DFT results

According to r²SCAN, rhombohedral Sb (R-3m, no. 166) (remark: without LO-TO splitting) has a highest-frequency Γ mode without LO–TO splitting of 160 cm⁻¹. Measurements on Sb (R-3m) find a highest zone-centre phonon of 149.8 cm⁻¹ (A7 (Sb-I), 300 K, Raman spectroscopy).
According to GGA-PBEsol, S4WZr (P-6m2, no. 187) (remark: doubtful: it includes the strain energy of another functional's geometry) has a formation energy of -1.08 eV per atom.
At the GGA-PBEsol level, B2BaO6Zr (R-3, no. 148) (+1% equibiaxial strain in (0001)) shows an average electron effective mass of 1.13 mₑ.
According to mBJ, γ-AlHO2 (Cmc2_1, no. 36) has an average electron effective mass of 0.47 mₑ.
According to B3LYP, rock-salt BaS (uniaxial strain ∥ [110]: +2%, transverse dimensions constant) has a theoretical smallest direct gap of 3.782 eV. Experimentally, unstrained BaS (NaCl structure, Fm-3m) has a smallest direct gap of 3.94 eV (2 K, at X).
At the revPBE level, AsBaPPd2 (P4mm, no. 99) (applied [001]–[100] shear of +1.5%) shows a theoretical band gap of 0.00 eV.
At the WC level, L11 NiCu (R-3m) (remark: doubtful) shows a D(E) averaged from about 0.2 eV below to about 0.2 eV above EF of 0.924 states/eV per atom.
At the GGA-PBEsol level, Co3Ir (Pmm2) (+1% biaxial strain in the (001) plane) shows a net magnetization of 1.28 Bohr magnetons per atom.
At the GW (G0W0@PBE) level, Al4P3As (Amm2) shows a theoretical smallest direct gap of 2.151 eV.
At the LDA level, GaSbSeTe2 (R3m, no. 160) shows a formation energy of -0.20 eV per atom.
At the SevenNet-0 (machine-learned potential) level, CNb2Sn MAX phase shows a formation energy of -0.47 eV per atom.
According to HSE06@PBE, BaH6Li2Sr (P4/mmm, no. 123) has a theoretical smallest direct gap of 2.988 eV.
According to GW (G0W0@PBE), alpha-quartz-type BeF2 has a theoretical smallest direct gap of 13.14 eV.
At the GGA-PBE level, NbO6Pb2Zr (I4mm, no. 107) shows a D(E) averaged from about 0.2 eV below to about 0.2 eV above EF of 0.386 states/eV per atom.
According to GLLB-SC, HfN8Si5 (I-4, no. 82) has a direction-averaged hole mass mh (harmonic mean) of 1.868 mₑ.
According to PBE0@PBE, Al2BInN4 (Cm, no. 8) (P = 6 GPa) has a theoretical band gap of 3.91 eV.